At the r2SCAN meta-GGA level, SnSiO4 (space group P21212) shows a cell volume per atom of 9.7 A^3/atom.

In the lab, Pt (Fm-3m) shows a volume of 15.08 Å³/atom (diffraction). At the DFT (PBE) level, Pt (space group Fm-3m, cubic) shows a cell volume per atom of 15.6 A^3/atom.

According to DFT-LDA, Y<sub>2</sub>STe<sub>2</sub> (space group Amm2, orthorhombic) has a cell volume per atom of 32.0 A^3/atom.

Experimentally, NiS (P63/mmc) has a volume of 13.71 Å³/atom (300 K, diffraction). At the PET-OMat-S (machine-learned potential) level, α-NiS (space group P6<sub>3</sub>/mmc, hexagonal) shows a cell volume per atom of 13.3 A^3/atom.

According to DFT (PBEsol), LiBaPdH<sub>3</sub> (space group P6<sub>3</sub>/mmc, hexagonal) has a cell volume per atom of 14.2 A^3/atom.

According to PET-OMat-S (machine-learned potential), FeBC (space group P6<sub>3</sub>mc, hexagonal) has a cell volume per atom of 7.8 A^3/atom.

In the lab, Si2N2O (Cmc21) shows a volume of 11.70 Å³/atom (diffraction). According to r2SCAN meta-GGA, sinoite (Si<sub>2</sub>N<sub>2</sub>O) has a cell volume per atom of 11.9 A^3/atom.

According to DFT (PBEsol), NiSnSb<sub>2</sub> (space group R3m, rhombohedral) has a cell volume per atom of 27.6 A^3/atom.

At the DFT (PBE) level, Ag<sub>2</sub>Cu<sub>3</sub>Al<sub>5</sub> (space group C2/m, monoclinic) shows a cell volume per atom of 15.6 A^3/atom.

At the DFT (PBEsol) level, YAl3F12 (space group Im-3m) shows a cell volume per atom of 13.9 A^3/atom.

According to MACE-MPA-0 (machine-learned potential), GaAl<sub>3</sub>As<sub>4</sub> (space group R3m, rhombohedral) has a cell volume per atom of 23.4 A^3/atom.

According to DFT (PBEsol), TiW<sub>2</sub> (space group P-3m1, trigonal) has a cell volume per atom of 15.6 A^3/atom.

At the rev-vdW-DF2 level, LuScS2 (space group P4/mmm) shows a cell volume per atom of 18.3 A^3/atom.

As measured, H2NiO2 (P-3m1) has a volume of 7.80 Å³/atom (293 K, diffraction). At the r²SCAN+rVV10 level, H<sub>2</sub>NiO<sub>2</sub> (space group P-3m1, trigonal) shows a cell volume per atom of 7.4 A^3/atom.

According to MACE-MPA-0 (machine-learned potential), TaNbO5 (space group Pmn21) has a cell volume per atom of 14.4 A^3/atom.

At the DFT-LDA level, Ti2Nb2C3N (space group I4/mmm) shows a cell volume per atom of 10.2 A^3/atom.

At the DFT (PBEsol) level, In<sub>2</sub>CS (space group R3m, rhombohedral) shows a cell volume per atom of 20.5 A^3/atom.

At the DFT (PBE) level, Hf<sub>6</sub>FeSb<sub>2</sub> (space group P-62m, hexagonal) shows a cell volume per atom of 20.7 A^3/atom.

According to PET-OMat-S (machine-learned potential), CuPt-ordered InGaP2 (space group R3m) has a cell volume per atom of 23.6 A^3/atom.

In experiments on TiO2 (P42/mnm), the volume is 10.39 Å³/atom (300 K, diffraction). At the SevenNet-l3i5 (machine-learned potential) level, TiO<sub>2</sub> (space group P4<sub>2</sub>/nmc, tetragonal) shows a cell volume per atom of 10.2 A^3/atom.

According to PET-OMAD-S (machine-learned potential), Hf<sub>2</sub>ZrTiNb<sub>2</sub>N<sub>6</sub> (space group C2, monoclinic) has a cell volume per atom of 10.8 A^3/atom.

According to DFT (PBEsol), TaNbO<sub>3</sub> (space group Cm, monoclinic) has a cell volume per atom of 11.3 A^3/atom.

As measured, NaNiO2 (C2/m) has a volume of 9.98 Å³/atom (diffraction). According to r2SCAN meta-GGA, O'3-NaNiO<sub>2</sub> (space group C2/m, monoclinic) has a cell volume per atom of 9.7 A^3/atom.

According to rigid-ion Morse (force field), GeSn<sub>3</sub>O<sub>8</sub> (space group Pmmm, orthorhombic) has a cell volume per atom of 11.3 A^3/atom.